Simulation summary

When LiTlI2 in Cmcm is calculated with LDA, the formation energy is -1.13 eV/atom.
Measurements on MnGa2Se4 (I-4) find a volume of 24.76 Å³/atom (diffraction). We ran PET-OMat-S (machine-learned potential) on tetragonal manganese gallium selenide in I-4 and found that its volume is 25.8 Å³/atom.
We ran LAK on CdHg3Te4 in I-42m (at 1 GPa) and found that its volume is 36.8 Å³/atom.
We ran PBEsol on tetragonal ZnNi2Sc3 in P4/mmm (-1.2% biaxial strain in the (100) plane) and found that its lattice constant c is 9.449 Å, its density is 5.519 g/cm³, its mean distance to the nearest neighbour is 2.719 Å, its shortest distance from Zn to its first shell of neighbours is 2.830 Å, its longest distance from Zn to its first shell of neighbours is 3.218 Å and its strain normal to the (100) plane is 1.174 %.
When SrMgCdN2 in I4mm is calculated with MACE-MPA-0 (machine-learned potential), the volume is 17.7 Å³/atom.
When monoclinic oxygen in C2/m is calculated with HSE06+D3(BJ), the theoretical band gap is 2.63 eV.
We ran MACE-MPA-0 (machine-learned potential) on ScZrRuIr in F-43m (remark: without LO-TO splitting) and found that its highest zone-center phonon frequency is 244 cm-1.
When monoclinic AuAg3CsRbP2 in Cm is calculated with PBEsol, the volume is 31.3 Å³/atom.